DFT results

According to DFT (PBEsol), Cd<sub>2</sub>HfSnO<sub>6</sub> in R3, no. 146 (remark: without LO-TO splitting) has a highest zone-center phonon of 726 cm-1.
According to hybrid DFT (HSE06), K<sub>3</sub>Tl<sub>2</sub>InI<sub>6</sub> in Cm, no. 8 has a volume of 46 Å³/atom.
At the MACE-MPA-0 (machine-learned potential) level, Rb<sub>2</sub>ZnCl<sub>2</sub>Br<sub>2</sub> in I4/mmm, no. 139 shows a shear modulus (Hill average) of 7.50 GPa, a Young's modulus (Hill average) of 19.44 GPa, an elastic constant C11 of 28.84 GPa, an elastic constant C12 of 10.08 GPa, an elastic constant C13 of 9.89 GPa and an elastic constant C33 of 25.33 GPa.
According to DFT (r2SCAN), W<sub>2</sub>IrRh in Cmmm, no. 65 has a volume of 15 Å³/atom.
At the DFT (r2SCAN) level, ScInCO in R-3m, no. 166 shows a lowest optical phonon at the zone centre (negative if imaginary) of 71.34 cm⁻¹.
At the DFT (r2SCAN) level, Cd<sub>3</sub>Mn<sub>2</sub>SeTe<sub>4</sub> in I-4m2, no. 119 (remark: not the ground state) shows a density of 5.293 g/cm³, a mean distance to the nearest neighbour of 2.744 Å, a lattice constant a of 4.545 Å, a lattice constant c of 31.48 Å and a mean distance from the Mn site to its 4 nearest neighbours of 2.676 Å.
According to PET-OMAD-S+D3(BJ) (machine-learned potential), ordered Hg<sub>0.4</sub>Zn<sub>0.6</sub>S<sub>0.2</sub>Te<sub>0.8</sub> in R3m, no. 160 (lattice fixed to that of Cd<sub>2</sub>Zn<sub>3</sub>STe<sub>4</sub>) has a lowest optical phonon at the zone centre (negative if imaginary) of 15.79 cm⁻¹.
According to rVV10, ordered GaSn<sub>0.5</sub>Ge<sub>0.5</sub>Se in R3m, no. 160 has a formation energy of -0.3 eV/atom.
At the mTASK level, Na<sub>3</sub>YP<sub>2</sub>O<sub>8</sub> in C2/m, no. 12 (remark: doubtful) shows a hole mass (harmonic mean over directions) of 4.693 m_e.
At the DFT (r2SCAN) level, InTaTe<sub>4</sub> in P2/c, no. 13 shows a density of states within about 0.4 eV of the Fermi level of 0.382 states/eV per atom.
According to SevenNet-0 (machine-learned potential), CuAlSTe in Cc, no. 9 has a formation energy of -0.6 eV/atom.
At the DFT (PBEsol) level, Na<sub>2</sub>PbSe<sub>2</sub>O<sub>8</sub> in R-3m, no. 166 shows a hole mass (harmonic mean over directions) of 2.059 m_e, a shear modulus (Hill average) of 7.53 GPa, a Young's modulus (Hill average) of 21.42 GPa, an elastic constant C11 of 67.98 GPa and an elastic constant C12 of 37.62 GPa.
According to HISS, chalcopyrite CdSiAs2 in I-42d (+2% biaxial strain in the (100) plane, other dimensions held) has a theoretical band gap of 1.7 eV. Experimentally, unstrained CdSiAs2 (I-42d) has a band gap of 1.55 eV.
According to TPSSh, Cd4S2SeTe in Cm has a theoretical smallest direct gap of 1.291 eV.
At the DFT (r2SCAN) level, NbV<sub>2</sub>Ga<sub>3</sub> in C2/m, no. 12 shows a formation energy of -0.3 eV/atom.
At the hybrid DFT (HSE06) level, ordered Zr<sub>0.5</sub>Ti<sub>0.5</sub>PtSi in P-4m2, no. 115 (biaxial ε<sub>∥</sub> = -4.5%, (001) plane) shows a theoretical band gap of 1.4 eV.
According to DFT (PBEsol), TaW<sub>3</sub>N<sub>4</sub> in Amm2, no. 38 has a formation energy of -0.5 eV/atom.
According to DFT (PBEsol), Li<sub>3</sub>Au<sub>3</sub>H<sub>4</sub>F<sub>2</sub> in Cm, no. 8 has a volume of 11 Å³/atom.
At the BEEF-vdW level, Zn<sub>4</sub>Hf<sub>4</sub>BiSb<sub>3</sub> in I4mm, no. 107 (remark: doubtful: it includes the strain energy of another functional's geometry) shows a formation energy of -0.3 eV/atom.
At the GFN1-xTB (tight binding) level, ordered AlP<sub>0.75</sub>As<sub>0.25</sub> in Amm2, no. 38 (remark: without LO-TO splitting) shows a highest zone-center phonon of 385 cm-1.
According to HISS, ordered Ga<sub>2</sub>Te<sub>1.5</sub>Se<sub>1.5</sub> in P1, no. 1 (at p = 8 GPa) has a theoretical band gap of 1.9 eV.
At the DFT (r2SCAN) level, HfGeSi<sub>2</sub>O<sub>8</sub> in Immm, no. 71 shows a hole mass (harmonic mean over directions) of 1.555 m_e.
According to PET-OMat-S (machine-learned potential), MgMnCo<sub>2</sub> in P4/mmm, no. 123 (biaxial ε<sub>∥</sub> = -1.5%, (001) plane) has an energy relative to the unstrained cell of 4.283 meV/atom and a mean in-plane stress, positive in tension of -3.485 GPa.
According to DFT (r2SCAN), InGaB<sub>2</sub>P<sub>3</sub>Sb in Cm, no. 8 has a density of 4.772 g/cm³, a mean distance to the nearest neighbour of 2.137 Å, a lattice constant a of 12.42 Å, a lattice constant b of 3.612 Å, a lattice constant c of 6.619 Å and a β of the conventional cell of 99.39 °.
According to TASK, PbHg<sub>3</sub>TeSe<sub>3</sub> in Cm, no. 8 (remark: doubtful) has an electron effective mass of 0.30 m_e.
According to SevenNet-0 (machine-learned potential), CoPb2 in I4/mcm has a formation energy of 0.2 eV/atom.
According to hybrid DFT (HSE06), Hf<sub>4</sub>AgSnN<sub>2</sub> in P-6m2, no. 187 has a density of states within about 0.2 eV of the Fermi level of 0.303 states/eV per atom.
At the LDA (VWN) level, Ti4IrAu in P4/mmm shows a density of states within about 0.2 eV of the Fermi level of 0.520 states/eV per atom.
According to SCAN+rVV10, TaIrGe in F-43m, no. 216 (biaxial ε<sub>∥</sub> = +1%, (110) plane) has a theoretical smallest direct gap of 1.727 eV.
According to r2SCAN+D4, RbAuH<sub>2</sub>I<sub>4</sub> in I222, no. 23 has a formation energy of -0.6 eV/atom.
At the MACE-MPA-0 (machine-learned potential) level, Sc4RhIn in P4/mmm (on the lattice of Hf4RhIn) shows a lowest optical phonon at the zone centre (negative if imaginary) of 70.54 cm⁻¹.
According to DFT (r2SCAN), Sc<sub>2</sub>RuIr in P4/mmm, no. 123 (lattice fixed to that of Sc<sub>2</sub>RuNi) has a mean distance to the nearest neighbour of 2.745 Å and a mean distance from the Ir site to its 8 nearest neighbours of 2.761 Å.